Computed values

formula & symmetry & method & remark & result & lab value \\
\hline
Ba$_{5}$PN$_{5}$ & C2/m & r2SCAN & - & highest phonon frequency 812 cm-1; mean phonon frequency 276 cm-1; Debye temperature of the mean phonon frequency 530 K; widest phonon gap 187 cm-1; zero point energy 51.4 meV/atom; isochoric specific heat at 298 K 0.288 J/(g K) & - \\
Ba$_{2}$InIrO$_{6}$ & Fm$\bar{3}$m & r2SCAN & has imaginary modes; may be too low, without LO-TO splitting & highest phonon frequency 771 cm-1 & - \\
AgIrF$_{5}$ & C2/c & r2SCAN & - & highest phonon frequency 615 cm-1; highest longitudinal phonon frequency at gamma 600 cm-1; mean phonon frequency 266 cm-1; Debye temperature of the mean phonon frequency 510 K; widest phonon gap 65 cm-1; zero point energy 49.4 meV/atom & - \\
ZrRu$_{3}$C & Pm$\bar{3}$m & r2SCAN & - & highest phonon frequency 727 cm-1; mean phonon frequency 260 cm-1; Debye temperature of the mean phonon frequency 499 K; widest phonon gap 128 cm-1; zero point energy 48.4 meV/atom; isochoric specific heat at 298 K 0.262 J/(g K) & - \\
SbB$_{2}$O$_{4}$F & P3$_{2}$ & r2SCAN & - & highest phonon frequency 1175 cm-1; highest longitudinal phonon frequency at gamma 1171 cm-1; mean phonon frequency 551 cm-1; Debye temperature of the mean phonon frequency 1058 K; widest phonon gap 55 cm-1; zero point energy 102.6 meV/atom & - \\
Sr$_{2}$(CN$_{2}$)Cl$_{2}$ & C2/m & r2SCAN & - & highest phonon frequency 2113 cm-1; highest longitudinal phonon frequency at gamma 2113 cm-1; mean phonon frequency 360 cm-1; Debye temperature of the mean phonon frequency 691 K; widest phonon gap 732 cm-1; zero point energy 67.0 meV/atom & - \\
AgIn3As2S2 & P-4m2 & r²SCAN+rVV10 & may be too low, without LO-TO splitting & highest phonon frequency 305 cm-1 & - \\
La2OSe2 & P21/c & r2SCAN & - & highest phonon frequency 415 cm-1; mean phonon frequency 162 cm-1; Debye temperature of the mean phonon frequency 311 K; widest phonon gap 63 cm-1; zero point energy 30.1 meV/atom; isochoric specific heat at 298 K 0.259 J/(g K) & - \\
BiCrTiO$_{6}$ & P4$_{2}$nm & r²SCAN+U & - & highest phonon frequency 743 cm-1; mean phonon frequency 373 cm-1; Debye temperature of the mean phonon frequency 715 K; widest phonon gap 30 cm-1; zero point energy 69.3 meV/atom; isochoric specific heat at 298 K 0.417 J/(g K) & - \\
Ba$_{2}$YBiO$_{6}$ & R$\bar{3}$ & r2SCAN & - & highest phonon frequency 691 cm-1; mean phonon frequency 265 cm-1; Debye temperature of the mean phonon frequency 508 K; widest phonon gap 109 cm-1; zero point energy 49.3 meV/atom; isochoric specific heat at 298 K 0.316 J/(g K) & - \\
AgNi2CoF8 & Cmmm & r²SCAN+U & may be too low, without LO-TO splitting & highest phonon frequency 526 cm-1 & - \\
PbSn$_{3}$Te$_{4}$ & Cmmm & r²SCAN+rVV10 & has imaginary modes; may be too low, without LO-TO splitting & highest phonon frequency 140 cm-1 & - \\
BaAg2HfSe4 & I222 & r²SCAN+rVV10 & - & highest phonon frequency 252 cm-1; highest longitudinal phonon frequency at gamma 252 cm-1 & - \\
KErTe2 & R-3m & r²SCAN+rVV10 & - & highest phonon frequency 174 cm-1; highest longitudinal phonon frequency at gamma 174 cm-1; mean phonon frequency 101 cm-1; Debye temperature of the mean phonon frequency 194 K; widest phonon gap 0 cm-1; zero point energy 18.8 meV/atom & - \\
GaSiAsSe & P3m1 & r²SCAN+rVV10 & - & highest phonon frequency 450 cm-1; mean phonon frequency 209 cm-1; Debye temperature of the mean phonon frequency 400 K; widest phonon gap 75 cm-1; zero point energy 38.8 meV/atom; isochoric specific heat at 298 K 0.357 J/(g K) & - \\
α-copper indium diselenide & - & r2SCAN & may be too low, without LO-TO splitting & highest phonon frequency 217 cm-1 & - \\
CuMg2F6 & P42/mnm & r2SCAN & - & highest phonon frequency 609 cm-1; highest longitudinal phonon frequency at gamma 609 cm-1 & - \\
iodosyl trifluoride (IOF$_{3}$) & P2$_{1}$2$_{1}$2$_{1}$ & r²SCAN+rVV10 & - & highest phonon frequency 848 cm-1; highest longitudinal phonon frequency at gamma 848 cm-1; mean phonon frequency 296 cm-1; Debye temperature of the mean phonon frequency 567 K; widest phonon gap 75 cm-1; zero point energy 55.0 meV/atom & - \\
MgHg2Cd2Se5 & I-4m2 & r²SCAN+rVV10 & - & highest phonon frequency 313 cm-1; highest longitudinal phonon frequency at gamma 313 cm-1 & - \\
SiAs$_{4}$Te$_{7}$ & P$\bar{3}$m1 & r²SCAN+rVV10 & has imaginary modes; may be too low, without LO-TO splitting & highest phonon frequency 255 cm-1 & - \\
Hf4C3 & R-3m & r2SCAN & - & highest phonon frequency 678 cm-1; mean phonon frequency 328 cm-1; Debye temperature of the mean phonon frequency 628 K; widest phonon gap 201 cm-1; zero point energy 60.9 meV/atom; isochoric specific heat at 298 K 0.183 J/(g K) & - \\
copper(I) dicyanamide (CuC$_{2}$N$_{3}$) & Cmcm & r²SCAN+rVV10 & - & highest phonon frequency 2397 cm-1; mean phonon frequency 613 cm-1; Debye temperature of the mean phonon frequency 1176 K; widest phonon gap 771 cm-1; zero point energy 114.0 meV/atom; isochoric specific heat at 298 K 0.758 J/(g K) & - \\
Nd2O2Te & I4/mmm & r2SCAN & - & highest phonon frequency 558 cm-1; highest longitudinal phonon frequency at gamma 537 cm-1; mean phonon frequency 234 cm-1; Debye temperature of the mean phonon frequency 448 K; widest phonon gap 112 cm-1; zero point energy 43.5 meV/atom & - \\
Ag$_{2}$CrV$_{2}$S$_{6}$ & C2/m & r2SCAN & has imaginary modes; may be too low, without LO-TO splitting & highest phonon frequency 426 cm-1 & - \\
BaGdCuTe$_{3}$ & Cmcm & r²SCAN+rVV10 & - & highest phonon frequency 169 cm-1; highest longitudinal phonon frequency at gamma 169 cm-1; mean phonon frequency 97 cm-1; Debye temperature of the mean phonon frequency 187 K; widest phonon gap 0 cm-1; zero point energy 18.1 meV/atom & Debye temperature = 183 K (calorimetric, T³ term of the low-temperature heat capacity) \\
Ag$_{2}$NiVS$_{4}$ & P$\bar{4}$2m & r2SCAN & has imaginary modes; may be too low, without LO-TO splitting & highest phonon frequency 437 cm-1 & - \\
Rb$_{2}$TeSe$_{2}$ & Cmc2$_{1}$ & r²SCAN+rVV10 & - & highest phonon frequency 218 cm-1; highest longitudinal phonon frequency at gamma 218 cm-1; mean phonon frequency 92 cm-1; Debye temperature of the mean phonon frequency 177 K; widest phonon gap 51 cm-1; zero point energy 17.1 meV/atom & - \\
Hf$_{2}$Hg & I4/mmm & r2SCAN & - & highest phonon frequency 160 cm-1; mean phonon frequency 99 cm-1; Debye temperature of the mean phonon frequency 190 K; widest phonon gap 0 cm-1; zero point energy 18.4 meV/atom; isochoric specific heat at 298 K 0.131 J/(g K) & - \\
Gd$_{2}$SnS$_{5}$ & Pbam & r2SCAN & may be too low, without LO-TO splitting & highest phonon frequency 347 cm-1 & - \\
Cu$_{2}$Ga$_{2}$Te$_{3}$S & C2 & r²SCAN+rVV10 & - & highest phonon frequency 329 cm-1; highest longitudinal phonon frequency at gamma 329 cm-1; mean phonon frequency 152 cm-1; Debye temperature of the mean phonon frequency 292 K; widest phonon gap 54 cm-1; zero point energy 28.3 meV/atom & - \\
aluminum niobate (AlNbO$_{4}$) & C2/m & r2SCAN & - & highest phonon frequency 1041 cm-1; highest longitudinal phonon frequency at gamma 1041 cm-1; mean phonon frequency 430 cm-1; Debye temperature of the mean phonon frequency 825 K; widest phonon gap 12 cm-1; zero point energy 80.0 meV/atom & - \\
NiBSe$_{3}$ & C2/m & r²SCAN+rVV10 & may be too low, without LO-TO splitting & highest phonon frequency 887 cm-1 & - \\